## TaNiPt (C2/m), (001) in-plane biaxial strain of +1%
DFT (r2SCAN) results
average volume per atom: 15 Å^3/atom

## 6H-ZnS (P6₃mc), (101̄0) in-plane biaxial strain of +1%
hybrid DFT (HSE06) results
calculated electronic band gap: 3.2 eV
experiment: unstrained ZnS (6H, P63mc): band gap 3.84 eV

## Cd₃HgTe₄ (Fmm2), -0.75% axial strain in the [110] direction
DFT (r2SCAN) results
hole conductivity effective mass (directional harmonic mean): 0.154 mₑ

## FePt₄PdAs (P4/mmm)
DFT (PBEsol) results
magnetization M: 0.0 Bohr magnetons per atom

## NbSn₂ (Fddd)
SOGGA11 results
D(E) averaged from about 0.4 eV below to about 0.4 eV above E_F: 0.534 states/eV per atom

## RbCdCl₂Br (P4/mmm), [001] axis strained by +2%, remaining dimensions unchanged
DFT-LDA results
hole conductivity effective mass (directional harmonic mean): 0.569 mₑ

## ZrPo (P6₃/mmc), +1% axial strain in the [11̄00] direction
DFT-LDA results
D(E) averaged from about 0.2 eV below to about 0.2 eV above E_F: 0.393 states/eV per atom

## BaZrNi₂Sb₂ (R3m)
SevenNet-0 (machine-learned potential) results
average volume per atom: 25 Å^3/atom

## Hf₇TiC₂N₂ (Pmm2)
SCAN results
remark: doubtful: it includes the strain energy of another functional's geometry
ΔE_f: -1.1 eV per atom

## Ge₄SeTe₃ (Cm)
hybrid DFT (HSE06) results
calculated E_g^dir: 0.657 eV

## CeAsSb (P4/nmm)
hybrid DFT (HSE06) results
remark: doubtful: it includes the strain energy of another functional's geometry
ΔE_f: -1.1 eV per atom

## As4Te3S3 (Cm), +1.2% biaxial strain in the (001) plane
TASK results
calculated E_g^dir: 1.228 eV

## AgTeS2 (Pmn21), at 1 GPa
hybrid DFT (HSE06) results
average volume per atom: 24 Å^3/atom

## Ir₅CoAl₄ (P4/mmm), (001) in-plane biaxial strain of -1%
DFT (PBEsol) results
average volume per atom: 13 Å^3/atom

## Zn₄InAlO₇ (P6₃/mmc), [11̄00] axis strained by -2.4%, remaining dimensions unchanged
MACE-MPA-0 (machine-learned potential) results
elastic strain energy: 4.682 meV atom⁻¹
uniaxial stress (+ tensile, − compressive): -5.267 GPa

## Zn₄MnSe₄Te (I4̄), at the lattice parameters of Cd₄MnSe₄Te
DFT (r2SCAN) results
elastic stiffness constant C44: 24.43 GPa
largest local magnetic moment (spin contribution): 4.624 μ_B
Poisson's ratio ν_H in the Hill approximation: 0.159
longitudinal sound speed in the polycrystalline material: 3.456 km/s
v_t (polycrystal): 2.201 km/s
Θ_D (elastic): 233.8 K

## GaSnBi (I4mm), (100) in-plane biaxial strain of -0.5%
DFT (r2SCAN) results
average volume per atom: 26 Å^3/atom

## FeSO₄ (C2/c)
DFT (PBEsol) results
density: 2.944 g/cc
average nearest-neighbor distance ⟨d_NN⟩: 1.566 angstrom
a-axis lattice constant: 8.084 angstrom
length of lattice vector b: 5.275 angstrom
unit cell dimension c: 8.068 angstrom
lattice angle β of the conventional cell: 94.95 deg
experiment: FeSO4 (phase not stated): density 3.65 g/cm³

## C₁₀H₁₄O₄Pt (P1̄)
r2SCAN+D3(BJ) results
longest Pt bond length in the first coordination shell: 1.989 angstrom

## ZrSnSe₄, two-dimensional structure, ε_biax = -0.5% in plane
DFT-LDA results
remark: doubtful
work function: 6.1 eV

## Zr8OsRu (P-1), +1.6% uniaxial strain along [001]
HISS results
calculated electronic band gap: 0.0 eV

## rhombohedral S (R-3), +0.75% biaxial strain in the (0001) plane
PET-OMAD-S+D3(BJ) (machine-learned potential) results
remark: doubtful: it relaxed to a cell whose proportions differ from the given one's by over 8%
elastic strain energy: 0.350 meV atom⁻¹
⟨σ_∥⟩ (tension positive): 0.380 GPa

## Sc₆AsN₅ (P31m), (0001) in-plane biaxial strain of -0.5%
DD-r2SCANH results
calculated electronic band gap: 3.0 eV

## cubic CdTe, applied [001]–[110] shear of +3%
Stillinger-Weber (force field) results
elastic strain energy: 1.714 meV atom⁻¹
shear stress component: 0.531 GPa

## Ni₂CuSn (P4/mmm)
RPA@r2SCAN results
E − E(Fm3̄m): 23.33 meV atom⁻¹

## KAg₂AsO₄ (I222)
DFT (r2SCAN) results
ΔE_f: -1.2 eV per atom

## CdZn₅SSe₅ (P3m1), -2.4% axial strain in the [112̄0] direction
hybrid DFT (HSE06) results
average volume per atom: 23 Å^3/atom

## Hf₆CoGa₂ (P6̄2m), pressure: 16 GPa
DFT (PBEsol) results
D(E) averaged from about 0.2 eV below to about 0.2 eV above E_F: 0.993 states/eV per atom

## TaFe4Zn (F-43m)
hybrid DFT (HSE06) results
magnetization M: 1.6 Bohr magnetons per atom

## L21 Co₂FeAl
hybrid DFT (HSE06) results
remark: doubtful: it includes the strain energy of another functional's geometry
ΔE_f: -0.5 eV per atom
experiment: Co2FeAl (alloy, Pm-3m): formation enthalpy -90 kJ/mol (298 K, high-temperature direct synthesis calorimetry)

## HgCd6Se5Te2 (R3m)
PET-MAD-S 1.6 (machine-learned potential) results
ΔE_f: -0.6 eV per atom

## GaIn₃AlN₅ (R3m)
SevenNet-0 (machine-learned potential) results
ΔE_f: -0.3 eV per atom